| compound | symmetry | system | method | remark | result | measured |
|---|---|---|---|---|---|---|
| monoclinic SrCa$_2$YPt | P2/m | - | DFT (PBEsol) | - | average DOS within approximately ±0.4 eV of the Fermi level 0.783 states/eV per atom | - |
| hexagonal Mo$_2$CSi(11$\bar{2}$0) slab | P$\bar{6}$m2 | 4.4 Å thick film | MS-B86bl | - | average DOS within approximately ±0.2 eV of the Fermi level 0.675 states/eV per atom | - |
| orthorhombic NdScO$_3$ (neodymium scandium oxide) | Pnma | (001) slab, 11.1 Å thick film | PET-OMat-S (machine-learned potential) | - | E$_{surf}$ 1.16 J/m^2 | - |
| FeB | Cmcm | Rh substituting for Fe, 1 in 12 | PBEsol+DMFT | - | long-time d-shell moment in the paramagnet (maximum over sites) 1.123 μ_B; maximum short-time (τ = 0) d-shell moment 1.950 μ_B | - |
| cubic MgPtCuIn(110) slab | F$\bar{4}$3m | 9.0 Å thick film | HSEsol | doubtful | electron work function 4.16 eV | - |
| orthorhombic Y$_4$Pd$_3$Ge | Pmm2 | neutral Ge vacancy, supercell size: 32 atoms | HSE06 hybrid DFT | - | average DOS within approximately ±0.4 eV of the Fermi level 0.548 states/eV per atom | - |
| trigonal RbScGeBr$_6$ | P312 | Cd-for-Sc substitution, substituted fraction x = 1/6 | DFT (PBEsol) | - | net μ$_{spin}$ per cell 1 μ_B; largest atomic spin magnetic moment 0.068 μ_B | - |
| tetragonal Ag$_2$Cu$_2$TiS$_4$ | I$\bar{4}$2m | Hf-for-Ti substitution, substituted fraction x = 1/4 | r²SCAN+D3(BJ) | - | substitutional energy 0.08 eV | - |
| ScZr2P | Cmcm | - | HSE06 hybrid DFT | - | computed E$_{gap}$ 0.00 eV | - |
| trigonal Mg$_2$Zn$_6$S$_7$Se | P3m1 | In-for-Zn substitution (site 3 of 6), substituted fraction x = 1/18 | DD-PBE0 | doubtful | net μ$_{spin}$ per cell 0.500 μ_B; largest atomic spin magnetic moment 0.150 μ_B | - |
| BiVO4 | C2 | (100) surface, 12.6 Å film | BLYP+U | - | electron affinity χ 4.37 eV | - |
| orthorhombic SnGe$_2$(100) slab | Imma | 8.4-Å-thick slab passivated with hydrogen | DFT (PBEsol) | - | valence band maximum below the vacuum level 4.41 eV | - |
| tetragonal Nb$_8$W(110) slab | I4/mmm | 13.8 Å thick film | DFT (PBEsol) | - | E$_{surf}$ 2.34 J/m^2 | - |
| orthorhombic Ti$_2$Ni$_2$GeSi(010) slab | Pmc2$_1$ | 21.1 Å thick film | DFT (PBEsol) | - | electron work function 3.99 eV | - |
| CaMnNiP2 (calcium manganese nickel phosphide) | I-4m2, no. 119 | (100)-oriented surface, 3.8 Å film | DFT (PBEsol) | - | average DOS within approximately ±0.2 eV of the Fermi level 0.536 states/eV per atom; degree of spin polarisation around E$_F$ -23.20 %; largest atomic spin magnetic moment 2.811 μ_B | - |
| cubic Au (gold) | Im$\bar{3}$m | - | r2SCAN meta-GGA | - | mean atomic volume 17.6 Å³ per atom | Au (Fm-3m): volume 16.96 Å³/atom (diffraction) |
| CdHgZnS3 | P21 | (100) surface, 18.1 Å film | DFT (PBEsol) | - | valence band maximum below the vacuum level 5.81 eV | - |
| tetragonal Sc$_3$Rh$_2$Pt | P4/mmm | - | DFT (PBEsol) | - | mean atomic volume 16.6 Å³ per atom | - |
| Sc2Pd8Te | P4/mmm | Y substituting for Sc, 1 in 6 | HISS | - | average DOS within approximately ±0.4 eV of the Fermi level 0.200 states/eV per atom | - |
| HgZn4STe4 | F222 | - | r2SCAN meta-GGA | - | mean atomic volume 27.8 Å³ per atom | - |
| rhombohedral Cs$_3$Na$_3$As$_2$ | R$\bar{3}$m | - | SevenNet-l3i5 (machine-learned potential) | - | bulk elastic modulus 12 GPa | - |
| Ga$_4$N$_3$P | - | slab model of the (11$\bar{2}$0) surface, ~8 Å thick, indexed on the ordered crystal's axes | HSE06 hybrid DFT | doubtful: this k-mesh is coarse for a metal | valence band maximum below the vacuum level 5.21 eV | - |
| SnTe3 | P4/mmm | (110) surface, 9.4 Å film | MS-PBEl | - | average DOS within approximately ±0.2 eV of the Fermi level 0.408 states/eV per atom | - |
| monoclinic Ta$_4$W$_3$Mo$_4$ | C2/m | - | DFT (PBEsol) | - | average DOS within approximately ±0.4 eV of the Fermi level 0.528 states/eV per atom | - |